- CuPt-ordered InGaAs2 (R3m): DFT (PBE) cell volume per atom 27 Å^3/atom
- lanthanum scandium titanium oxide La2ScTiO6 (P4/mmm), at 8 GPa: CHGNet 0.3.0 (machine-learned potential) cell volume per atom 12 Å^3/atom
- trigonal Se (P3221), -2.25% uniaxial strain along [11-20]: PBE+D3(BJ) cell volume per atom 24 Å^3/atom [lab value: unstrained Se (P3221): volume = 27.10 Å³/atom (diffraction)]
- In3AlN4 (Cm), +1.5% biaxial strain in the (001) plane: PET-OMAD-S (machine-learned potential) cell volume per atom 14 Å^3/atom
- strontium aluminum zirconium oxide SrAl2ZrO6 (R32): rigid-ion Morse (force field) cell volume per atom 10 Å^3/atom
- silver bismuth oxide AgBiO2 (C2/m), -1.2% uniaxial strain along [001]: DFT (PBEsol) cell volume per atom 18 Å^3/atom
- HfZrSi2O8 (I-4m2), +1% uniaxial strain along [001]: PET-OMat-S+D3(BJ) (machine-learned potential) cell volume per atom 11 Å^3/atom
- ordered CdSe0.5Te0.5 (P3m1): bond-order (force field) cell volume per atom 31 Å^3/atom
- alpha-NaVO3, +0.5% biaxial strain in the (100) plane: DFT (PBEsol) cell volume per atom 14 Å^3/atom [lab value: unstrained NaVO3 (Cc): volume = 13.74 Å³/atom (diffraction)]
- ScRh6C2Se2 (Pm): PET-OMAD-S (machine-learned potential) cell volume per atom 14 Å^3/atom
- lead niobium titanium oxide Pb2NbTiO6 (Pmm2): DFT (PBE) cell volume per atom 13 Å^3/atom
- Te-I: PBEsol+D3 cell volume per atom 32 Å^3/atom [lab value: volume = 33.94 Å³/atom (diffraction)]
- scandium indium gallium oxide ScInGa2O6 (R3), +0.75% biaxial strain in the (0001) plane: DFT (PBEsol) cell volume per atom 11 Å^3/atom
- SnSi2Ge3 (I-4m2), -1.5% biaxial strain in the (001) plane: DFT (PBE) cell volume per atom 24 Å^3/atom
- hafnium sulfide HfS2 (P4_2/nmc): PW91 cell volume per atom 20 Å^3/atom
- InGaN2 (P3m1): DFT (PBEsol) cell volume per atom 14 Å^3/atom